CuAu-ordered CuInS2 [P-4m2], +0.8% biaxial strain in the (001) plane / hybrid DFT (HSE06) / calculated direct band gap: 1.188 eV / median energy of optical excitations: 6.415 eV / energy relative to the unstrained structure: 0.492 meV per atom / mean in-plane stress (negative in compression): 0.649 GPa; vs experiment: unstrained CuInS2 (chalcopyrite, I-42d): band gap = 1.5 eV
rhombohedral PbSnSr₈O₁₂ [R-3], -2% uniaxial strain along [11-20] / AM05 / calculated direct band gap: 2.444 eV
MgZn2O3 [P3m1] / DFT (LDA) / calculated direct band gap: 1.244 eV; vs experiment: MgZn2O3 (alloy, P63mc): band gap = 3.99 eV (film, optical transmission)
rhombohedral SnLa₂Br₂ [R-3m], +2% biaxial strain in the (0001) plane / HSE12 / calculated direct band gap: 1.190 eV
triclinic C₂H₅AsO₂ [P1], at 4 GPa / r2SCAN+D3(BJ) / calculated direct band gap: 4.419 eV
AgSbS2 [Pnma] / OFR2 / calculated direct band gap: 1.265 eV; vs experiment: AgSbS2 (miargyrite, monoclinic, Cc): band gap = 1.72 eV (powder, diffuse reflectance spectroscopy)
rhombohedral CsS₃Cl [R3m] / DFT (PBEsol) / calculated direct band gap: 1.764 eV
orthorhombic Al₂PSb [Pmc2₁] / DFT (LDA) / calculated direct band gap: 0.775 eV